Q: What does r2SCAN+rVV10 give for paraguanajuatite (dibismuth triselenide)?
A: The highest mode slope is 3.1 cm-1/GPa, the highest mode Gruneisen parameter is 0.53, the least Gruneisen parameter of modes from 50 cm-1 is 0.2 and the bulk modulus is 31 GPa.
Experiment gives it a bulk modulus of 32.9 GPa (powder, equation-of-state fit).

Task: estimate the r2SCAN result for orthorhombic Sr$_{4}$GaRuO$_{8}$ (space group Cmmm) (at 300 K).
Answer: lattice thermal conductivity 4.7 W/(m K), isotopically pure lattice thermal conductivity 4.7 W/(m K), lattice thermal conductivity in 100 nm grains 3.5 W/(m K), lattice thermal diffusivity 1.9 mm²/s, isochoric heat capacity 2.51 MJ/(m³ K) and heat capacity weighted anharmonic linewidth percent of frequency 2.7

Task: estimate the r2SCAN result for AgAsF6 (space group R-3).
Answer: highest polar longitudinal frequency 728 cm-1

Task: estimate the r2SCAN+rVV10 result for YBiTe3 (space group P21/m).
Answer: rms displacement at 298 K (Y, a) 0.107 Å, rms displacement at 298 K (Y, b) 0.105 Å, rms displacement at 298 K (Y, c) 0.128 Å, rms displacement at 298 K (Bi, a) 0.145 Å, rms displacement at 298 K (Bi, b) 0.124 Å and rms displacement at 298 K (Bi, c) 0.134 Å

Q: What does r2SCAN+U give for V4O7 (space group P-1) (remark: without LO-TO splitting)?
A: The highest zone-center phonon is 738 cm-1.

Task: estimate the HSE06 with spin–orbit coupling result for holes in Mo3Se4S2 (space group P3m1).
Answer: Seebeck coefficient at 300 K (doping 1e+18 per cm³) 565 μV/K, Seebeck coefficient at 300 K (doping 1e+19 per cm³) 367 μV/K, Seebeck coefficient at 300 K (doping 1e+20 per cm³) 175 μV/K and Seebeck coefficient at 300 K (doping 1e+21 per cm³) 39 μV/K

Q: What does r2SCAN+rVV10 give for K5CuPoO2 (space group P4/mmm) (at 300 K)?
A: The lattice thermal conductivity (a) is 1.8 W/(m K), the lattice thermal conductivity (b) is 1.8 W/(m K) and the lattice thermal conductivity (c) is 1.5 W/(m K).

Q: What does r2SCAN give for trigonal Sr$_{3}$Cu$_{2}$Zn$_{2}$As$_{4}$ (space group P-3m1) (at 300 K)?
A: The median speed (heat carriers along the best direction) is 1.7 km/s and the median lifetime (heat carriers along the best direction) is 11 ps.